Calculated properties

YFeGa in P4/nmm, +2% biaxial strain in the (110) plane by r2SCAN meta-GGA → DOS near EF (about ±0.2 eV) 0.580 states/eV per atom, strain energy per atom 7.725 meV/atom, direction-averaged in-plane stress σip (positive for tension) 3.349 GPa
wurtzite GaP, P = 2 GPa by GLLB-SC → theoretical Eg (direct) 2.293 eV [observed: GaP (P63mc): band gap = 2.19 eV (nanostructure, film, 10 K, photoluminescence excitation)]
Ba2Sc2O5 in No. 123 by r2SCAN+rVV10 → theoretical E_gap 1.84 eV
Rh5Pt in No. 65 by SevenNet-0 (machine-learned potential) (remark: without LO-TO splitting) → top zone-centre optical mode 205 1/cm